DFT results

tetragonal ScZrAu6 (P4/mmm), keeping the ScZrRh6 lattice; r2SCAN+SOC; average DOS within approximately ±0.2 eV of the Fermi level 0.763 states/eV per atom
triclinic InPS3Se (P1), uniaxial strain ε = +3% along [001]; r2SCAN meta-GGA; ε(0) 8.7
hexagonal AlCd (P-6m2), (1+1) SL; MS0; average DOS within approximately ±0.4 eV of the Fermi level 0.395 states/eV per atom
monoclinic Mg4ZnCdO6 (C2/m); rev-vdW-DF2 (remark: doubtful: it includes the strain energy of another functional's geometry); ΔH_f -2.38 eV per atom
CaCrMnP2 (I-4m2), -3% biaxial strain in the (100) plane; r2SCAN meta-GGA (remark: doubtful); lowest ω_opt(Γ) (< 0 if imaginary) 162.3 cm⁻¹
wakefieldite (yttrium orthovanadate); WC; calculated band-gap energy 2.87 eV; vs experimental value: band gap = 3.8 eV
Zr3NiAuCuAl3 (P-6); r2SCAN meta-GGA; a-axis lattice constant 6.637 angstrom; c-axis lattice parameter 4.002 angstrom; mass density 7.330 g/cm^3; mean NN distance 2.605 angstrom
hexagonal KBeP (P-6m2); HLE17; electron effective mass m* 0.60 m₀
hexagonal BaCdSe2 (P63/mmc); HSE12+SOC; single-crystal elastic constant C13 33.10 GPa; single-crystal elastic constant C33 90.29 GPa; single-crystal elastic constant C44 17.66 GPa; ν_VRH 0.361; longitudinal sound velocity v_l (polycrystalline) 3.471 km/s; polycrystalline transverse sound velocity 1.618 km/s
tetragonal SrMg6In2 (P4/mmm); r2SCAN meta-GGA; calculated band-gap energy 0.00 eV
Tl3FBr2 (Immm); DD-RSH-CAM; calculated direct band gap 3.505 eV
LiAgTa2S6 (R3); GGA-PBEsol; volume per atom 19.0 Å³/atom
hexagonal SnZnS2 (P63mc); rVV10; B_0 40 GPa
monoclinic ordered MoS1.5Se0.5 (Pm); PET-MAD-S 1.6 (machine-learned potential) (remark: doubtful: it includes the strain energy of another functional's geometry); ΔH_f -0.78 eV per atom
TlScS2 (P63/mmc); TM; volume per atom 22.7 Å³/atom
trigonal ordered Sn0.5Ge0.5Pb2 (P3m1); DFT-LDA; calculated band-gap energy 0.00 eV
tetragonal AlBAs2 (P-4m2), uniaxial strain ε = +0.8% along [001]; TPSSh; calculated direct band gap 1.382 eV
cubic NbMo2 (Fd-3m); GGA-PBEsol (remark: doubtful); electronic mean free path at T = 300 K 0.903 nm
orthorhombic Ta2NbSi (Ama2), +1% biaxial strain in (010), no Poisson relaxation; r2SCAN meta-GGA; average DOS within approximately ±0.2 eV of the Fermi level 1.014 states/eV per atom; strain energy per atom 4.268 meV per atom; average of the two in-plane principal stresses (tension taken as positive) 4.230 GPa
hexagonal MgAu2Al (P63/mmc); HSE06 hybrid DFT; B_0 107 GPa
rhombohedral HfSeH2 (R3m), under biaxial strain of -0.75% in the (0001) plane; HSE06 hybrid DFT; lowest ω_opt(Γ) (< 0 if imaginary) 175.8 cm⁻¹
tetragonal SrN2 (strontium diazenide) (I4/mmm); vdW-DF-C09; calculated band-gap energy 0.00 eV
InGa4P3As2 (Imm2); GGA-PBEsol; ΔH_f -0.32 eV per atom
orthorhombic CrNi2 (Immm), keeping the MoNi2 lattice; r2SCAN meta-GGA; mean NN distance 2.538 angstrom; mean Cr-site bond distance (CN = 12) 2.571 angstrom
La2AgZn3 (P-6m2); PBEsol+SOC (remark: doubtful: it includes the strain energy of another functional's geometry); ΔH_f -0.32 eV per atom
2H-molybdenum ditelluride, uniaxial strain ε = +0.5% along [11-20]; rev-vdW-DF2; volume per atom 25.7 Å³/atom; vs experimental value: unstrained MoTe2 (P63/mmc): volume = 24.96 Å³/atom (diffraction)
triclinic ordered Mo0.5W0.5V4 (P-1); WC; average DOS within approximately ±0.4 eV of the Fermi level 1.364 states/eV per atom
triclinic Hf2TaNb5S12 (P1); PET-MAD-S 1.6 (machine-learned potential); volume per atom 21.1 Å³/atom
orthorhombic Al3BP3As (Pmm2), under biaxial strain of -1.5% in the (001) plane; GGA-PBEsol (remark: doubtful); ε(0) 11.5
orthorhombic Zr3VC4 (Cmmm), keeping the Zr3TaC4 lattice; r2SCAN meta-GGA; average DOS within approximately ±0.2 eV of the Fermi level 0.349 states/eV per atom
cubic TiIrGe (F-43m); GGA-PBEsol (remark: doubtful); EPC constant λ 1.267; electronic mean free path at T = 300 K 0.957 nm; vs experimental value: TiIrGe (Pnma): electron–phonon coupling constant = 0.48 (polycrystal, by McMillan's formula, McMillan formula from Tc and Debye temperature)
rhombohedral Rb3K3TeS2Se3 (R3); HSE06 hybrid DFT; calculated direct band gap 2.086 eV